Calculated properties

Crystal	Symmetry	System	measured	Theory	Remark	Result
BaMgSe2	R-3m	at 2 GPa	-	PBEsol	-	cell volume per atom 26.2 A^3/atom
zinc-blende BP	F-43m, #216	-	Poisson's ratio 0.19, Knoop hardness 32 GPa, Debye temperature 985 K	LDA	-	ν_VRH 0.136; HV (empirical estimate) 25.35 GPa; longitudinal sound velocity vl (polycrystalline) 11.43 km/s; transverse sound velocity vt of the polycrystalline aggregate 7.420 km/s; ΘD (elastic) 1077 K
Ba3SrZr2Hf2O12	I4mm, #107	-	-	PBEsol	doubtful	harmonic mean of the directional hole effective masses 1.247 m₀
CdSnO2	P4mm, #99	at 3 GPa	-	LDA	-	cell volume per atom 15.1 A^3/atom
orthorhombic YBa2Cu3O7	-	-	a = 3.821, b = 3.885, c = 11.676 Å (diffraction, on the paper's own axes), density 6.38 g/cm³ (X-ray density)	PBEsol	-	a-axis lattice constant 3.805 Å; b-axis lattice constant 3.871 Å; cell length c 11.54 Å; ρ 6.507 g/cc; avg. NN distance rNN 2.074 Å; min. Ba–1NN distance 2.725 Å
cubic CaRuO3	Pm-3m, #221	-	-	PBEsol	doubtful	maximum local spin moment 1.058 μB
Ho2PrCr6Bi6	C2, #5	-	-	PBE	-	a-axis lattice constant 16.75 Å; b-axis lattice constant 6.020 Å; cell length c 8.286 Å; ∠(a, c) of the conventional cell 114.8 °
SnZnSe2	R-3m, #166	-	-	PBEsol	-	theoretical VBM–CBM gap 0.00 eV
CrGe2S3	Immm, #71	-	-	PBEsol	-	cell volume per atom 17.7 A^3/atom
Li2GeO3	Cmc21, #36	+1% (010) biaxial strain	-	PET-OMat-S+D3(BJ) (machine-learned potential)	-	lowest optical-branch frequency at the BZ center (negative for an imaginary mode) 152.9 cm⁻¹
Cu2BiSb	P-6m2, #187	-	-	revPBE	-	electronic density of states near the Fermi level (within about 0.2 eV) 0.423 states/eV per atom; average Fermi velocity 7.754 10⁵ m/s
K2CoFeF7	Imma	-	-	r²SCAN	-	maximum local spin moment 4.270 μB
In3Al5Sb8	Cm	+2% biaxial strain in the (010) plane	-	r²SCAN	-	theoretical minimum direct band gap 0.883 eV
FeCo3Cu3O8	R-3m	-	-	r²SCAN	-	maximum local spin moment 4.100 μB
CdMnO2	C2/m, #12	-	-	r²SCAN	-	maximum local spin moment 4.482 μB
MoTaTe4	P-6m2, #187	-2% (0001) biaxial strain	-	rev-vdW-DF2	-	cell volume per atom 25.3 A^3/atom